Within PBE+D3(BJ), K₃NaBa₂Sn₂O₈ (P1) is found to have an electron effective mass m* of 0.36 m₀.
Within r2SCAN+rVV10, a pyrite copper disulfide(001) slab (t_film = 11.4 Å) is found to have an electronic density of states near the Fermi level (within about 0.2 eV) of 0.440 states/eV per atom.
Within r²SCAN, a GeSb₂Se₂Te₂(10-11) slab (R-3m) (t_film = 10.6 Å) is found to have an electron affinity of 4.39 eV.
C substituting for N (site 1 of 8) in SnGe3Si2N8 (Pm) (6.25% C) was studied in r²SCAN, where its total spin moment per cell equals 1 Bohr magnetons and its max. atomic spin moment m_s equals 0.403 Bohr magnetons.
Within LAK, PtCuAl₄ (R-3m) is found to have an electronic density of states near the Fermi level (within about 0.4 eV) of 0.329 states/eV per atom.
Within GGA-PBEsol, a BaTeS₂(100) slab (P-42₁m) (t_film = 7.2 Å) is found to have an electron affinity of 4.19 eV.
A sheet of In₂TeSe (R3m) (3-layer slab) was studied in optB86b-vdW (remark: doubtful), where its ionization potential equals 4.97 eV.
nickel disilicide (Fm-3m) was studied in optB88-vdW (remark: doubtful), where its electronic density of states near the Fermi level (within about 0.4 eV) equals 0.346 states/eV per atom.
SnPtS₂Se₂ (P3m1) was studied in r2SCAN+D3(BJ), where its a-axis lattice constant equals 3.680 angstrom and its c-axis length equals 11.49 angstrom.
Within GGA-PBE, the (111) surface of HfRh3 (Pm-3m) (4.5 Å film) is found to have a workfunction of 4.54 eV.
Hf₂Nb₄B₄C (C2) was studied in GGA-PBE, where its electronic density of states near the Fermi level (within about 0.4 eV) equals 0.357 states/eV per atom and its E_mix (ref. Hf₂Nb₄C₅ and Hf₂Nb₄B₅, both C2) equals -15.50 meV per atom.
The (110) surface of CdSe (Fm-3m) (9.9 Å film) was studied in DFT-LDA, where its workfunction equals 5.09 eV.
Within GGA-PBEsol, a B3 aluminium phosphide(110) slab (t_film = 17.4 Å) is found to have a nearest-neighbor distance averaged over all atoms of 2.351 angstrom, a slab thickness between the outermost nuclei of 15.84 angstrom and a shortest nearest-neighbor distance of 2.320 angstrom.
A neutral vacant In site (site 3 of 3) in InGaTe₂ (Pm) (24 atoms per supercell) was studied in GGA-PBEsol, where its average nearest-neighbor outward relaxation at the defect site equals -0.030 angstrom and its largest displacement magnitude among host-lattice atoms equals 0.269 angstrom.
an AgCuIn₄(100) slab (I422) (t_film = 10.1 Å) was studied in GGA-PBEsol, where its nearest-neighbor distance averaged over all atoms equals 2.717 angstrom, its slab thickness between the outermost nuclei equals 8.713 angstrom and its shortest nearest-neighbor distance equals 2.667 angstrom.
TlZn (Amm2) was studied in GGA-PBEsol (remark: doubtful: the cell and its end members may not have kept one structure), where its ΔE_mix vs. P63/mmc Tl and P63/mmc Zn equals 235.0 meV per atom.
Within MACE-MPA-0+D3(BJ) (machine-learned potential), Ti-site Sc (site 2 of 3) in Ti₄Pt₄Ge₃Si (Amm2) (1 in every 8 substituted) is found to have a substitutional energy of -0.63 eV.
As substituting for Se in MoSeTe (P-3m1) (1 in 8) was studied in PET-OMat-S (machine-learned potential) (remark: doubtful: it includes the strain energy of another functional's geometry), where its substitutional energy equals 1.17 eV.
Within HSE06@PBE, CsRbO₂ (Imm2) is found to have a theoretical band gap E_g of 3.48 eV.
TaVMoWO₁₁ (R3m) was studied in PET-MAD-S 1.6+D3(BJ) (machine-learned potential), where its mean atomic volume equals 14.5 Å³ per atom.
A neutral vacant Ti site in Ti₂CS MAX phase (32 atoms per supercell) was studied in r²SCAN, where its electronic density of states near the Fermi level (within about 0.4 eV) equals 0.324 states/eV per atom.
O-site N in cinnabar-type mercury(II) oxide (-0.75% (0001) epitaxial strain, dopant fraction 1/12) was studied in PBE+D3(BJ), where its total spin moment per cell equals 1 Bohr magnetons and its max. atomic spin moment m_s equals 0.518 Bohr magnetons.
an In₂PSb(11-20) slab (P3m1) (t_film = 4.4 Å) was studied in WC (remark: doubtful: it includes the strain energy of another functional's geometry), where its surface energy per unit area equals 0.39 J/m².
Within MACE-MPA-0 (machine-learned potential), a RhPt(101) slab (P4/mmm) (t_film = 20.3 Å) is found to have a surface energy per unit area of 1.79 J/m².
SrInCdSb₂ (P3m1) was studied in r²SCAN, where its enthalpy of formation equals -0.55 eV per atom.
In experiments on NiPt (P4/mmm), the formation enthalpy is -19 kJ/mol (298 K, calorimetry). NiPt (P-6m2) was studied in PET-OMat-S (machine-learned potential), where its enthalpy of formation equals -0.02 eV per atom.
InBAl₈As₆Sb₄ (Pm) was studied in GGA-PBE (remark: doubtful: so small a gap may close between the k-points), where its theoretical band gap E_g equals 0.03 eV.
Within GGA-PBE, MgZnSnO₄ (Imma) is found to have a mean atomic volume of 11.8 Å³ per atom.
Within PET-OMAD-S (machine-learned potential), a neutral Sc-on-Y antisite defect in YScIn₂N₄ (R-3m) (32-atom cell, μ_i = μ_i(pure element)) is found to have a defect formation enthalpy ΔH_f of -0.25 eV.
A sheet of Bi₂Sb₂SeTe₅ (Pm) (layer number N = 1) was studied in r2SCAN+D3(BJ) (remark: doubtful), where its electron affinity equals 4.41 eV.
BiInS₃ (P2₁/m) was studied in GGA-PBEsol, where its a-axis lattice constant equals 6.537 angstrom, its lattice parameter b equals 3.872 angstrom, its c-axis length equals 9.790 angstrom, its density ρ equals 5.630 g/cm³, its nearest-neighbor distance averaged over all atoms equals 2.636 angstrom and its angle β between the conventional lattice vectors a and c equals 91.43 deg.
Within GGA-PBEsol, a neutral vacant Zr site in Cs₂ZrBr₃I₃ (R3m) (36 atoms per supercell) is found to have a theoretical energy gap between occupied and unoccupied states of 0.360 eV.